h-boron nitride
functional: GW (G0W0 from PBE)
calculated smallest direct gap: 5.107 eV
experiment: BN (hexagonal (layered), P63/mmc): smallest direct gap = 6.42 eV (film, 300 K, photocurrent excitation spectroscopy)

cubic perovskite barium titanate
functional: HSEsol
calculated smallest direct gap: 3.179 eV
experiment: band gap = 3.41 eV (thermal gap from high-temperature equilibrium conductivity (above 600 C), conductivity minimum vs PO2)

AlN4Sc3 [R-3m]
functional: PBEsol
remark: doubtful: the gap is so narrow that the bands may be crossed or inverted
calculated smallest direct gap: 1.408 eV

Lu2ScInN4 [R3m]
functional: PBE
calculated smallest direct gap: 1.742 eV